Computed values

Si2VMo2N5 [R3m], -1.5% uniaxial strain along [0001]
functional: PBEsol
volume: 8.7 Å³/atom

Mg3Sb2 [P-3m1]
functional: r²SCAN+D3(BJ)
volume: 25.6 Å³/atom
experimental value: volume 26.18 Å³/atom (diffraction)

MnP-type nickel monosilicide [Pnma, No. 62]
functional: AM05
volume: 11.7 Å³/atom
experimental value: volume 12.10 Å³/atom (diffraction)

SnTiTe<sub>4</sub> [P-3m1, No. 164]
functional: PBE+D3(BJ)
volume: 27.9 Å³/atom

Mg3CdZn4O8 [Pm]
functional: PET-OMAD-S+D3(BJ) (machine-learned potential)
volume: 12.1 Å³/atom

InGa5P3As3 [Pm], -3% uniaxial strain along [100]
functional: GFN1-xTB (tight binding)
volume: 23.1 Å³/atom

WNbMoTaN<sub>4</sub> [Pmm2, No. 25]
functional: PBE
volume: 10.6 Å³/atom

MnOF [Pnma, No. 62]
functional: rev-vdW-DF2
volume: 11.4 Å³/atom

TiZrCa<sub>2</sub>O<sub>6</sub> [P4/mmm, No. 123]
functional: PBEsol
volume: 12.6 Å³/atom

ordered VSe<sub>0.5</sub>S<sub>0.5</sub> [P-6m2, No. 187]
functional: PBE
remark: not the ground state
volume: 16.1 Å³/atom

SnCo [P6<sub>3</sub>/mmc, No. 194]
functional: PBE
volume: 17.5 Å³/atom

PdCo [P-6m2, No. 187], under uniaxial strain of +1.5% in the [0001] direction
functional: PBEsol
volume: 12.8 Å³/atom